{"formula": "tetragonal YbNi4As2", "sg": "P42/mnm", "xc": "r2SCAN+rVV10", "theoretical E_gap [eV]": 0.00, "measured": "band gap = 0 eV (a metal, no gap)"}
{"formula": "LaRhNP", "sg": "P4/nmm", "case": "(100) surface, 5.8 Å film", "xc": "DFT-r2SCAN", "theoretical E_gap [eV]": 0.00}
{"formula": "tetragonal Ga2SnTe(110)", "sg": "I-42d", "case": "film 10.9 angstroms in thickness", "xc": "HISS+SOC", "theoretical E_gap [eV]": 1.04}
{"formula": "tetragonal Rb2InBr5", "sg": "P4/mmm", "xc": "DFT-HSE06", "theoretical E_gap [eV]": 2.95}
{"formula": "hexagonal UAu2(10-10)", "sg": "P6/mmm", "case": "film 16.6 angstroms in thickness", "xc": "DFT-PBEsol", "remark": "not the ground state", "theoretical E_gap [eV]": 0.00}
{"formula": "monoclinic RbLiCdS2(010)", "sg": "C2/m", "case": "film 6.3 angstroms in thickness", "xc": "HISS", "theoretical E_gap [eV]": 2.49}
{"formula": "kullerudite (nickel diselenide)", "xc": "DFT-PBEsol", "theoretical E_gap [eV]": 0.00}
{"formula": "triclinic K2LiAgTiS4", "sg": "P1", "xc": "r2SCAN+rVV10", "theoretical E_gap [eV]": 0.29}
{"formula": "trigonal CaPb2Te3", "sg": "P-3m1", "xc": "DFT-HSE06", "theoretical E_gap [eV]": 1.62}
{"formula": "rhombohedral BeZn3Se3S", "sg": "R3m", "xc": "DD-RSH-CAM", "theoretical E_gap [eV]": 3.57}
{"formula": "orthorhombic TaW3(010)", "sg": "Immm", "case": "film 9.0 angstroms in thickness", "xc": "DFT-HSE06", "theoretical E_gap [eV]": 0.00}
{"formula": "triclinic La4Y6PdPt3", "sg": "P1", "xc": "DFT-PBEsol", "theoretical E_gap [eV]": 0.00}
{"formula": "monoclinic Cd3S2Se", "sg": "Cc", "xc": "DFT-r2SCAN", "theoretical E_gap [eV]": 1.42}
{"formula": "rhombohedral Na2TcI6", "sg": "R-3", "case": "free-standing 2D crystal, layer number N = 1", "xc": "DFT-HSE06", "theoretical E_gap [eV]": 0.00}
{"formula": "La6Ag5Al", "sg": "Cmmm", "case": "(100) surface, 7.9 Å film", "xc": "DFT-HSE06", "theoretical E_gap [eV]": 0.00}
{"formula": "triclinic LiC2HO2", "sg": "P-1", "xc": "DFT-HSE06", "theoretical E_gap [eV]": 4.59}
{"formula": "tetragonal Zr2Ga", "sg": "I4/mcm", "xc": "TM", "theoretical E_gap [eV]": 0.00, "measured": "band gap = 0 eV (C16, a metal, no gap)"}
{"formula": "trigonal Cs2LiCrBr6", "sg": "P-3m1", "xc": "DFT-HSE06", "theoretical E_gap [eV]": 2.86}
{"formula": "Ca3Pd2Ga3Ge", "sg": "P-62m", "case": "(10-10) surface, 6.3 Å film", "xc": "DFT-HSE06", "theoretical E_gap [eV]": 0.00}
{"formula": "hexagonal Ta3VN4(11-20)", "sg": "P-6m2", "case": "film 4.3 angstroms in thickness", "xc": "SG4", "theoretical E_gap [eV]": 0.00}
{"formula": "monoclinic MnNi4Ge(100)", "sg": "C2/m", "case": "film 7.5 angstroms in thickness", "xc": "HSEsol", "theoretical E_gap [eV]": 0.00}
{"formula": "tetragonal Sr4CaO5(110)", "sg": "I4/m", "case": "film 5.6 angstroms in thickness", "xc": "DFT-HSE06", "theoretical E_gap [eV]": 3.03}
{"formula": "IrPt", "case": "(001) film, about 8 Å thick, with Ni for the outermost Ir", "xc": "DFT (LDA)", "theoretical E_gap [eV]": 0.00}
{"formula": "orthorhombic YNiGe2(100)", "sg": "Cmcm", "case": "film 8.1 angstroms in thickness", "xc": "DFT-HSE06", "theoretical E_gap [eV]": 0.00}
{"formula": "orthorhombic CsNaPtAs2(100)", "sg": "Cmcm", "case": "film 13.6 angstroms in thickness", "xc": "r2SCAN+D3(BJ)", "theoretical E_gap [eV]": 0.74}
{"formula": "IrCo4Ni2", "sg": "R3m", "case": "(11-20) surface, 6.3 Å film", "xc": "DFT-PBEsol", "theoretical E_gap [eV]": 0.00}
{"formula": "tetragonal YZnRhGe2(100)", "sg": "I-4m2", "case": "film 4.0 angstroms in thickness", "xc": "HSE12s", "theoretical E_gap [eV]": 0.00}
{"formula": "orthorhombic Sc2S2BrI", "sg": "Pmm2", "xc": "HSE06+D3", "theoretical E_gap [eV]": 2.82}
{"formula": "La2LuScO6", "sg": "P-6m2", "xc": "HISS", "theoretical E_gap [eV]": 5.65}
{"formula": "YNiGa", "sg": "Pnma", "xc": "HSE12", "theoretical E_gap [eV]": 0.00}
{"formula": "orthorhombic Ta2NiPd3Au2", "sg": "C222", "xc": "BEEF-vdW", "theoretical E_gap [eV]": 0.00}
{"formula": "tetragonal YTi2Ga2(100)", "sg": "I4/mmm", "case": "film 6.0 angstroms in thickness", "xc": "HISS", "theoretical E_gap [eV]": 0.00}